First-principles data

| compound | space group | system | lab value | method | remark | maximum zone-center phonon frequency (no LO-TO splitting) [cm^-1] |
|---|---|---|---|---|---|---|
| rhombohedral calcium bismuth sulfide (CaBi2S4) | R-3m | - | - | rev-vdW-DF2 | without LO-TO splitting | 272 |
| trigonal scandium copper gallium oxide (ScCu3Ga2O6) | P-3m1 | - | - | PBEsol | without LO-TO splitting | 744 |
| rock-salt InAs | Fm-3m | +2% biaxial strain in the (001) plane | unstrained InAs (zincblende, F-43m): highest zone-centre phonon 217.4 cm⁻¹ (300 K, polarized micro-Raman) | PET-OMat-S (machine-learned potential) | without LO-TO splitting | 116 |
| hexagonal Zr4AlC2P | P-6m2 | - | - | PBEsol | without LO-TO splitting | 543 |
| rhombohedral Sc2GeTe | R3m | - | - | PBEsol | without LO-TO splitting | 257 |
| cubic intermetallic LaAuSn | F-43m | - | - | PET-OMAD-S (machine-learned potential) | without LO-TO splitting | 134 |
| BaCoNiAs2 | I-4m2 | on the lattice of BaCoNiP2 | - | HSE06 | without LO-TO splitting | 296 |
| monoclinic vanadium pentafluoride (VF5) | Cc | - | - | r2SCAN+D3(BJ) | without LO-TO splitting | 846 |
| tetragonal intermetallic YCo2Ag | P4/mmm | - | - | MACE-MPA-0 (machine-learned potential) | without LO-TO splitting | 201 |
| LaMoN3 | Cmcm | - | - | r2SCAN | without LO-TO splitting | 933 |
| tetragonal intermetallic CaZnGa2Al | I-4m2 | +3% biaxial strain in the (001) plane | - | r2SCAN | without LO-TO splitting | 269 |
| rhombohedral ordered Ga0.5Al0.5O | R-3m | +1.2% uniaxial strain along [1-100] | - | r2SCAN | without LO-TO splitting | 722 |
| tetragonal intermetallic Zr3MoRh2 | P4/mmm | - | - | PET-OMat-S (machine-learned potential) | without LO-TO splitting | 222 |
| trigonal intermetallic Ru3AgNi2 | P3m1 | - | - | PET-OMat-S (machine-learned potential) | without LO-TO splitting | 274 |
| PdPt2As2 | R-3m | on the lattice of PdPt2Sb2 | - | PBEsol | without LO-TO splitting | 186 |
| Ir2In3 | P-3m1 | - | - | BEEF-vdW | without LO-TO splitting | 181 |
| cubic intermetallic Pd7Ag | Fm-3m | - | - | EAM (force field) | without LO-TO splitting | 217 |
| rhombohedral YAgOS | R-3m | - | - | r2SCAN | without LO-TO splitting | 488 |
| rhombohedral ordered In0.2Al0.8P0.2As0.8 | R3m | +1.5% uniaxial strain along [0001] | - | r2SCAN | without LO-TO splitting | 429 |
| cubic titanium disulfide | Fd-3m | -1.5% biaxial strain in the (110) plane | - | PET-MAD-S 1.6+D3(BJ) (machine-learned potential) | without LO-TO splitting | 409 |
| tetragonal NbWGe2Si2 | P4mm | - | - | PET-OMAD-S (machine-learned potential) | without LO-TO splitting | 361 |
| orthorhombic intermetallic AgTaWMo | Cmm2 | - | - | PBEsol | without LO-TO splitting | 214 |
| cubic intermetallic SrAu5 | F-43m | - | - | r2SCAN | without LO-TO splitting | 198 |
| orthorhombic palladium silver oxide (PdAgO2) | Pmmm | +1% biaxial strain in the (001) plane | - | PBEsol | without LO-TO splitting | 545 |